formula, symmetry, measured, theory, calculated band gap [eV]
GdMo2SiC, Cmcm, -, r2SCAN, 0.0
C5N6, "P3221, No. 154", -, r²SCAN+rVV10, 2.8
EuBr2, Pnnm, -, HSE06, 3.4
cubic GeTe, "Fm-3m, No. 225", "GeTe (R3m): optical gap = 0.8 eV (crystalline, approximate absorption edge, probably Burstein-shifted above the true gap)", HSE06, 0.4
RbNiCrF6, Imma, -, r²SCAN+U, 3.3
TiSn2O4 (titanium tin oxide), "P42/mbc, No. 135", "band gap = 1.5 eV (powder, surface photovoltage spectroscopy)", DD-r²SCANH with spin-orbit coupling, 2.2
Ca2ScSbO6, "P21/c, No. 14", -, HSE06, 5.8
RbSeO2F, Pnma, -, r²SCAN+rVV10, 3.0
BaWN3 (barium tungsten nitride), "P21/c, No. 14", -, HSE06, 2.3
PbGeO3, "R-3, No. 148", "PbGeO3 (phase not stated): optical gap = 3.94 eV (powder, nanostructure, flower-like microstructures of nanorods 100-300 nm wide, optical absorption edge)", HSE06, 3.9
VOCl, "Pmmn, No. 59", "optical gap = 2.1 eV (roughly, at an unstated temperature, by optical absorption, on thin flakes)", r²SCAN+U+rVV10, 1.6
Ti8C2N3, R-3m, -, r2SCAN, 0.0
La3BiO7 (lanthanum bismuth oxide), "Cmcm, No. 63", -, HSE06, 2.7
half-Heusler ZrIrAs, "F-43m, No. 216", -, r2SCAN, 0.7
Zr6RuO (zirconium ruthenium oxide), "P-1, No. 2", -, r2SCAN, 0.0
BeAl2SiN4, "I-42m, No. 121", -, GW (G0W0 from r²SCAN), 5.5
ZnBeO2 (zinc beryllium oxide), "Pna21, No. 33", -, HSEsol, 4.8
Pu-In-Bi compound PuIn2Bi, "P4/mmm, No. 123", -, r2SCAN, 0.0
KLiSO4, "Pna21, No. 33", -, r2SCAN, 6.2
Pb4La2O7 (lead lanthanum oxide), "P-1, No. 2", -, r²SCAN+rVV10, 2.6
Fe13Co3, Pm-3m, -, r2SCAN, 0.0
chalcopyrite ZnSiAs2, -, "band gap = 1.7 eV (chalcopyrite, 300 K, direct)", HSE06, 1.8
orthorhombic Bi2MoO6, -, band gap = 2.7 eV (aurivillius), HSE06, 3.2
KInO2, R-3m, -, r²SCANh, 3.7